At the DFT (LDA) level, Pb₂SiGeO₈ (space group Pm) shows a density of 8.146 g/cm^3, a mean distance to the closest neighbouring atom of 1.913 Å, a lattice parameter a of 4.503 Å, a b lattice parameter of 3.059 Å, a cell parameter along the c axis of 9.518 Å and a conventional unit-cell parameter β of 90.47 degrees. According to DFT-PBEsol, Cu₄Zn₂ZrGeS₈ (space group Amm2) has a density of 4.426 g/cm^3, a mean distance to the closest neighbouring atom of 2.287 Å, a lattice parameter a of 7.565 Å, a b lattice parameter of 7.563 Å, a cell parameter along the c axis of 10.56 Å and a mean Zr–neighbor distance (4 nearest neighbors) of 2.411 Å. According to DFT-PBE, CrSi2-type niobium digermanide has a density of 8.040 g/cm^3, a mean distance to the closest neighbouring atom of 2.686 Å, a lattice parameter a of 5.000 Å, a cell parameter along the c axis of 6.817 Å and a mean Nb–neighbor distance (10 nearest neighbors) of 2.811 Å. As measured, it has a density of 8.2 g/cm³ (CrSi2 type, x-ray density) and a = 4.957 Å (CrSi2 type). At the PBE+D3(BJ) level, ZnCdP₂O₆ (space group R3) shows a density of 3.728 g/cm^3, a mean distance to the closest neighbouring atom of 1.682 Å, a lattice parameter a of 5.473 Å, a cell parameter along the c axis of 17.30 Å, a mean Cd–neighbor distance (3 nearest neighbors) of 2.162 Å and a mean Zn–neighbor distance (3 nearest neighbors) of 2.117 Å. According to DFT-PBEsol, pyrite-type NiAs2 (space group Pa-3) has a density of 7.454 g/cm^3, a mean distance to the closest neighbouring atom of 2.368 Å, a lattice parameter a of 5.706 Å and a mean Ni–neighbor distance (6 nearest neighbors) of 2.368 Å. In the lab, NiAs2 (Pa-3) shows a density of 7.24 g/cm³ (pyrite, 298 K) and a = 5.77 Å (diffraction). According to DFT-PBEsol, Ge₃Sn₅ (space group Cm) has a density of 5.599 g/cm^3, a mean distance to the closest neighbouring atom of 2.606 Å, a lattice parameter a of 14.58 Å, a b lattice parameter of 4.394 Å, a cell parameter along the c axis of 7.623 Å and a conventional unit-cell parameter β of 99.82 degrees. According to DFT-PBE, Al6AsNSb4 (space group P3m1) has a density of 3.975 g/cm^3, a mean distance to the closest neighbouring atom of 2.452 Å, a lattice parameter a of 4.165 Å, a cell parameter along the c axis of 20.52 Å, a mean As–neighbor distance (4 nearest neighbors) of 2.517 Å and a mean N–neighbor distance (4 nearest neighbors) of 2.295 Å. According to DFT-PBEsol, B2 MoW has a density of 14.97 g/cm^3, a mean distance to the closest neighbouring atom of 2.722 Å, a mean Mo–neighbor distance (8 nearest neighbors) of 2.722 Å and a mean W–neighbor distance (8 nearest neighbors) of 2.722 Å.